Computed values

According to SevenNet-l3i5 (machine-learned potential), the hexagonal Mn$_{2}$SbBi(11$\bar{2}$0) surface in P$\bar{6}$m2, #187 (8.4 Å thick layer) has a surface energy σ of 0.8 J/m^2. At the PBE+D3(BJ) level, hexagonal ordered InSe$_{0.5}$S$_{0.5}$ in P6$_{3}$mc, #186 shows a wavenumber of the lowest-lying optical phonon at the Brillouin zone centre (negative if imaginary) of 19.74 cm-1. According to PBEsol, the (111) surface of CuAl3 in Pm-3m (9.1 Å film) (remark: doubtful) has an electronic density of states near the Fermi level (within about 0.2 eV) of 0.391 states/eV per atom. At the rVV10 level, a Nb$_\text{W}$ center in 2H-tungsten disulfide (sublattice concentration 1/8) shows an a-axis lattice constant of 3.241 angstrom, a lattice parameter c of 12.34 angstrom, an avg. dopant–NN distance (6 neighbors) of 2.470 angstrom and a per-atom volume change ΔV/V$_{0}$ of 0.522 %. At the PET-OMat-S (machine-learned potential) level, hexagonal BaTaS$_{3}$ in P6$_{3}$/mmc, #194 shows a volume of 24 Å³ per atom. As measured, it has a volume of 23.31 Å³/atom (diffraction). At the PBEsol level, a Se$_\text{Br}$ center in CaCl2-type calcium bromide (sublattice concentration 1/16) shows an a-axis lattice constant of 6.459 angstrom, a lattice parameter b of 6.856 angstrom, a lattice parameter c of 4.300 angstrom, an avg. dopant–NN distance (3 neighbors) of 2.903 angstrom and a per-atom volume change ΔV/V$_{0}$ of -0.671 %. According to PBEsol, a neutral Pb vacancy in Li2PbGeS4 in I-42m (32-atom cell) (remark: doubtful: the moment doesn't fit the electron count, so bands are partly filled on this k-mesh) has a total magnetization of the cell of 0.728 Bohr magnetons and a maximum atom-resolved spin moment of 0.037 Bohr magnetons. According to HSE06@PBE, the rhombohedral ordered AlP$_{0.5}$As$_{0.5}$(11$\bar{2}$0) surface in R3m, #160 (9.9 Å thick layer) has a calculated lowest direct band-gap energy E$_{dir}$ of 1.959 eV. At the PBEsol level, the trigonal Pb$_{3}$SeTe$_{2}$(10$\bar{1}$0) surface in P$\bar{3}$m1, #164 (11.6 Å thick layer) shows an ionization energy of 4.6 eV. According to r2SCAN, the (001) facet of monteponite (cadmium oxide) (21.5 Å thick layer) (remark: doubtful: it includes the strain energy of another functional's geometry) has a surface energy σ of 0.8 J/m^2. As measured, CdO (Fm-3m) has a mean surface energy of 0.5 J/m² (rough surface enthalpy from heat of dissolution of powder, heat of solution calorimetry). According to AM05, the (010) surface of GaAl2PAs2 in Imm2 (12.0 Å film) has a calculated lowest direct band-gap energy E$_{dir}$ of 1.682 eV. At the r2SCAN level, a neutral Mo$_\text{W}$ center (next to 3 S and 3 Se) in trigonal ordered W$_{0.5}$Mo$_{0.5}$S$_{1.25}$Se$_{0.75}$ in P3m1, #156 (48-atom supercell) shows a calculated max. energy gap near E$_{F}$ of 0.397 eV and a calculated E$_{gap}$ (HOMO-LUMO) of 0.397 eV. According to PBE, the tetragonal CdZn$_{2}$Te$_{3}$(100) surface in I$\bar{4}$m2, #119 (6.6 Å thick layer) has an electron affinity (EA) of 3.6 eV. At the LDA (VWN) level, the (0001) surface of hcp Ru in P63/mmc (8.5 Å film) (remark: doubtful: it includes the strain energy of another functional's geometry) shows a surface energy σ of 3.2 J/m^2. According to LAK, the monoclinic ordered Hf$_{0.5}$Zr$_{0.5}$O$_{2}$(010) surface in P2$_{1}$/m, #11 (7.1 Å thick layer) has an electron affinity (EA) of 2.1 eV. According to LDA, monoclinic NiPt$_{5}$GeSi$_{5}$ in Pm, #6 has a calculated band-gap energy of 0.0 eV. At the PBEsol level, the trigonal ordered Hg$_{0.5}$Cd$_{0.5}$S$_{0.5}$Te$_{0.5}$(11$\bar{2}$0) surface in P3m1, #156 (4.4 Å thick layer) shows a ⟨d$_{NN}$⟩ of 2.525 angstrom, a film thickness (nucleus to nucleus) of 3.096 angstrom and a minimum interatomic distance of 2.440 angstrom. According to PBE+D3(BJ), cubic sulfur (S) in Pm$\bar{3}$m, #221 has a calculated band-gap energy of 0.0 eV. Experimentally, S (Fddd) has a band gap of 2.65 eV (298 K). At the r²SCAN+rVV10 level, a 2D form of rhombohedral tantalum disulfide (TaS$_{2}$) in R$\bar{3}$m, #166 (layer count 1) (remark: doubtful: it includes the strain energy of another functional's geometry) shows a ΔH$_{f}$ of -1.2 eV/atom. At the LDA level, Sc2InAl2N5 in R3m shows a G$_{Hill}$ of 144.3 GPa, a Young's modulus (Voigt–Reuss–Hill average) of 358.4 GPa, an elastic stiffness coefficient c$_{11}$ of 447.4 GPa and an elastic stiffness coefficient c$_{12}$ of 140.1 GPa. At the PBE level, a neutral Ti vacancy (site 2 of 4) in ZrTi7N4 in Amm2 (24-atom cell) shows a mean outward relaxation of the nearest neighbours around the defect of 0.040 angstrom and a maximum atomic displacement in the host lattice of 0.127 angstrom. According to PET-OMat-S (machine-learned potential), a neutral V$_\text{Ga}$ center in hexagonal MnPtGa in P6$_{3}$/mmc, #194 (36-atom host supercell, chemical potentials taken from the elemental phases) has a defect formation enthalpy ΔH$_{f}$ of 1.4 eV. At the PBEsol level, the (11-20) surface of InAlPSb in R3m (4.2 Å film) shows a calculated lowest direct band-gap energy E$_{dir}$ of 1.639 eV. At the PBE level, an Ag$_\text{Pd}$ center (site 1 of 2) in orthorhombic Pd$_{3}$Li$_{3}$Al$_{2}$ in Pmm2, #25 (sublattice concentration 1/12) shows an a-axis lattice constant of 4.295 angstrom, a lattice parameter b of 5.685 angstrom, a lattice parameter c of 4.752 angstrom, an avg. dopant–NN distance (12 neighbors) of 2.765 angstrom and a per-atom volume change ΔV/V$_{0}$ of 0.932 %.